Computed values

Q: What does optB86b-vdW give for Ge2Si2C (R3m) (-3% isotropic strain within the (0001) plane)?
A: The density of states within about 0.2 eV of the Fermi level is 0.225 states/eV per atom.

Q: What does DFT (PBE) give for GeSnO4 (Cmmm)?
A: The formation energy is -1.58 eV/atom.

Q: What does DFT (PBE) give for CuMg5O6 (C2/m)?
A: The magnetic moment is 0.08 μB/atom.

Task: estimate the DFT (PBEsol) result for MoZrC2 (P4/mmm).
Answer: elastic Debye temperature 725.4 K

Q: What does GFN1-xTB (tight binding) give for GaInPAs (P3m1) (remark: without LO-TO splitting)?
A: The highest zone-center phonon is 320 cm-1.

Task: estimate the MS2 result for FeMn3La4Si4 (Pmm2) (remark: doubtful).
Answer: magnetic moment 0.49 μB/atom

Q: What does RPBE give for HgMgSe2 (P3m1) (P3m1 order with 25% unlike pairs) (remark: doubtful: the gap is so narrow that the bands may be crossed or inverted)?
A: The calculated band gap is 0.10 eV.

Task: estimate the WC result for L12 NbZn3 (Pm-3m).
Answer: density of states within about 0.2 eV of the Fermi level 0.343 states/eV per atom, mean Fermi velocity 5.546 10⁵ m/s, shear modulus (Hill average) 80.63 GPa, Young's modulus (Hill average) 202.8 GPa, elastic constant C11 218.0 GPa and elastic constant C12 100.1 GPa

Q: What does bond-order (force field) give for ZnTe (+2% isotropic strain within the (001) plane)?
A: The energy relative to the unstrained cell is 4.161 meV/atom and the mean in-plane stress, positive in tension is 1.156 GPa.

Q: What does PBE+D4 give for MgI2 (R-3m) (-1.6% biaxial strain in the (0001) plane)?
A: The volume is 33.0 Å³/atom.
Experiment gives unstrained MgI2 (P-3m1) a volume of 34.18 Å³/atom (150 K, diffraction).

Q: What does r2SCAN meta-GGA give for a sheet of Nb3I8?
A: The work function is 4.20 eV.

Task: estimate the PBE+U result for Mg2EuPd3In (Pmmn).
Answer: volume 21.3 Å³/atom